Computed values

With MS2, we obtain for triphylite (LiFePO4) a lattice constant a of 10.296 Å, a lattice constant b of 5.986 Å and a lattice constant c of 4.670 Å. Experiment gives it a = 10.322, b = 6.003, c = 4.686 Å (olivine, Pnma setting, powder XRD refinement, on the paper's own axes).

With DFT-PBE, we obtain for Mn2ZnAs2 (manganese zinc arsenide) (space group P-3m1, trigonal) a lattice constant a of 3.978 Å and a lattice constant c of 6.624 Å. In experiments on Mn2ZnAs2 (P-3m1), a = 4.099, c = 6.572 Å (diffraction).

With DFT-PBE, we obtain for pseudo-hollandite TlCr5Se8 a lattice constant a of 18.668 Å, a lattice constant b of 3.665 Å, a lattice constant c of 8.991 Å and a cell angle β of 104.57 degrees. Measurements on it find a = 18.699, b = 3.594, c = 8.942 Å (diffraction, on the paper's own axes).

With PBE+D3, we obtain for Tl2Hg3S4 (thallium mercury sulfide) (space group C2/c, monoclinic) a lattice constant a of 11.577 Å, a lattice constant b of 6.749 Å, a lattice constant c of 13.073 Å and a cell angle β of 114.74 degrees.